r2SCAN run on trigonal CdZn3SeSTe2 (P3m1, No. 156), 1 + 1 superlattice (remark: doubtful: the gap is so narrow that the bands may be inverted) finished: effective mass of electrons = 0.12 m_e
MACE-MPA-0 (machine-learned potential) run on trigonal GaSbAl2N2As2 (P3m1, No. 156), 2 + 2 superlattice finished: formation energy per atom = -0.16 eV atom⁻¹
GLLB-SC run on molybdenum diselenide (MoSe2), two-dimensional crystal, two layers, turned 180°, Se over a hollow finished: theoretical smallest direct gap = 2.007 eV
PBEsol run on cubic Sr2MnWO6 (Fm-3m, No. 225) finished: magnetic moment = 0.33 μ_B/atom
PET-OMat-S (machine-learned potential) run on tetragonal LaPtSi (I41md, No. 109) finished: average volume per atom = 22.4 Å^3/atom
GFN1-xTB (tight binding) run on monoclinic InGaAl2P4 (Pm, No. 6), 2 + 2 superlattice finished: average volume per atom = 22.7 Å^3/atom
PBEsol run on trigonal Pb4MnFeSe4Te2 (P3m1, No. 156), 1 + 1 superlattice finished: formation energy per atom = -0.26 eV atom⁻¹
PBE+D3(BJ) run on InGaSe2, two-dimensional crystal, two layers, parallel, Se over Ga (remark: doubtful) finished: CBM depth below vacuum = 4.36 eV
LAK run on A15 Nb3Ga (Pm-3n) finished: theoretical band gap = 0.00 eV; vs lab value: band gap = 0 eV (a metal, no gap)
GFN1-xTB (tight binding) run on orthorhombic Al4P3As (Amm2, No. 38) finished: transverse elastic wave velocity in the polycrystal = 3.658 km/s, Debye temperature from elastic constants = 437.0 K
PBE run on Ru2Ni2GeSi3 (Pm) finished: average volume per atom = 13.3 Å^3/atom
PBE+D3(BJ) run on B3 aluminum phosphide finished: compression modulus = 89 GPa; vs lab value: bulk modulus = 95 GPa